Calculated properties

formula	space group	system	functional	remark	result	lab value
alpha-quartz silica	P3$_{2}$21	-	SevenNet-0 (machine-learned potential)	-	energy relative to the Fd-3m structure -3.62 meV/atom	-
monoclinic TiPdZn$_{6}$	C2/m	at the lattice parameters of TiPdAu$_{6}$	r2SCAN meta-GGA	-	mean distance to the nearest neighbour 2.762 Å; mean distance from the Zn site to its 12 nearest neighbours 2.891 Å	-
tetragonal CaPdPtGe$_{2}$	I$\bar{4}$m2	-	r2SCAN meta-GGA	-	lattice constant a 4.300 Å; lattice constant c 10.16 Å; density 8.609 g/cm³; mean distance to the nearest neighbour 2.660 Å	-
tetragonal CaC$_{2}$ (calcium carbide)	P4$_{2}$/mnm	-	r2SCAN meta-GGA	-	formation energy -0.2 eV/atom	CaC2 (I4/mmm): formation enthalpy -59.8 kJ/mol (298 K)
tetragonal TiMoPt$_{4}$Ag$_{2}$	P$\bar{4}$m2	at the lattice parameters of TiMoCo$_{4}$Ag$_{2}$	HISS	-	density of states within about 0.2 eV of the Fermi level 0.464 states/eV per atom	-
ZrTi3Co2Si2	Pm	-	r2SCAN meta-GGA	-	density 5.647 g/cm³; mean distance to the nearest neighbour 2.462 Å; lattice constant a 5.114 Å; lattice constant b 3.643 Å; lattice constant c 6.457 Å; β of the conventional cell 91.90 °	-
monoclinic HfZrAg$_{8}$	C2/m	-	PET-MAD-S 1.6 (machine-learned potential)	-	formation energy 0.0 eV/atom	-
AgHgSI	Pmma	+2.4% biaxial strain in the (001) plane, other dimensions held	WC	-	electron effective mass 0.24 m_e	-
monoclinic Ag$_{5}$Se$_{2}$Cl	C2/m	+2.4% (001) biaxial strain, out-of-plane dimension fixed	mBJ	-	theoretical smallest direct gap 2.118 eV	-
NiFe2TiO6	R3	-	optB88-vdW	-	magnetic moment 0.4 μB/atom	-
orthorhombic V$_{3}$Rh$_{3}$Co$_{2}$	Immm	-	r2SCAN meta-GGA	-	magnetic moment 0.3 μB/atom	-
tetragonal CaHfNb$_{2}$O$_{8}$	I$\bar{4}$m2	-	HSE06 hybrid DFT	-	theoretical smallest direct gap 5.017 eV; median energy of the optical transitions 9.969 eV	-
Ti2FeNi9	P4/mmm	-	GGA-PBEsol	-	transverse speed of sound in a polycrystal 3.576 km/s; elastic Debye temperature 532.9 K	-
IrCs₂Cl₂Br₄	I4/mmm	-	SevenNet-0 (machine-learned potential)	without LO-TO splitting	highest zone-center phonon 290 cm-1	-
rhombohedral PbCdSTe	R3m	+3% (0001) biaxial strain, out-of-plane dimension fixed	HSE06 hybrid DFT	-	mean distance to the nearest neighbour 3.014 Å; shortest distance from Cd to its first shell of neighbours 2.907 Å; longest distance from Cd to its first shell of neighbours 3.091 Å	-
trigonal Ca$_{2}$SeF$_{2}$	P$\bar{3}$m1	at the lattice parameters of Ca$_{2}$SF$_{2}$	HSE06 hybrid DFT	-	mean distance to the nearest neighbour 2.398 Å; mean distance from the Se site to its 6 nearest neighbours 2.856 Å	-
rhombohedral PtCoO$_{2}$	R$\bar{3}$m	-3% strain along the [1$\bar{1}$00] axis, no transverse cell relaxation	r2SCAN+SOC	-	theoretical band gap 0.0 eV	unstrained PtCoO2 (delafossite 3R, R-3m): band gap 0 eV (metallic, no gap)
Na5CuO2Te	P4/mmm	+3.6% shear strain between [100] and [001]	SCAN	-	theoretical smallest direct gap 2.146 eV	-
VIrCoNi	Pmmm	-	DFT-LDA	doubtful	magnetocrystalline anisotropy (positive for an easy axis) -0.026 meV/atom; magnetocrystalline anisotropy per volume (positive for an easy axis) -0.369 MJ/m³	-
orthorhombic CuAgGa$_{4}$As$_{2}$Te$_{4}$	C222	-	mBJ	-	theoretical band gap 0.6 eV	-
tetragonal Rb$_{2}$Sc$_{2}$Bi$_{2}$S	I4/mmm	-	PET-OMat-S (machine-learned potential)	without LO-TO splitting	highest zone-center phonon 367 cm-1	-
orthorhombic Hf$_{5}$Pb	Cmmm	at the lattice parameters of Nb$_{5}$Pb	rev-vdW-DF2	-	density of states within about 0.2 eV of the Fermi level 1.234 states/eV per atom	-
cubic NaAu$_{3}$HfTe$_{4}$	P$\bar{4}$3m	+3.6% (001) biaxial strain, out-of-plane dimension fixed	HSE06 hybrid DFT	-	mean distance to the nearest neighbour 2.809 Å; shortest distance from Te to its first shell of neighbours 2.729 Å; longest distance from Te to its first shell of neighbours 3.081 Å	-
orthorhombic AgRu$_{2}$Al$_{3}$In	Amm2	(001) biaxial strain, ε = +1.2%	PET-OMat-S (machine-learned potential)	-	volume 16 Å³/atom	-
HfTiZr2O2	P1	at 3 GPa	GGA-PBEsol	-	density of states within about 0.4 eV of the Fermi level 0.400 states/eV per atom	-
rhombohedral KHCl$_{2}$	R$\bar{3}$m	at the lattice parameters of KHBr$_{2}$	GGA-PBEsol	-	shear modulus (Hill average) 2.83 GPa; Young's modulus (Hill average) 6.84 GPa; elastic constant C11 6.80 GPa; elastic constant C12 1.73 GPa; elastic constant C13 1.35 GPa	-
trigonal VSnPtSe$_{6}$	P3m1	-	rev-vdW-DF2	-	formation energy -0.4 eV/atom	-
orthorhombic CoRuAgCu	Pmm2	-	PBEsol+SOC	-	magnetic moment 0.5 μB/atom	-
MnNiSn	F-43m	-	HSE06 hybrid DFT	-	density of states within about 0.2 eV of the Fermi level 0.440 states/eV per atom; spin polarisation near the Fermi level -19.57 %; largest spin moment on one atom 4.110 μB	-
hexagonal MnRhP	P$\bar{6}$2m	-	DFT-LDA	doubtful: it includes the strain energy of another functional's geometry	formation energy -0.5 eV/atom	-
hexagonal Pt$_{5}$Au	P$\bar{6}$2m	-	GGA-PBEsol	-	formation energy 0.1 eV/atom	-
orthorhombic CBr$_{4}$N$_{2}$S$_{3}$	Pna2$_{1}$	P = 2 GPa	TASK	-	electron effective mass 4.51 m_e	-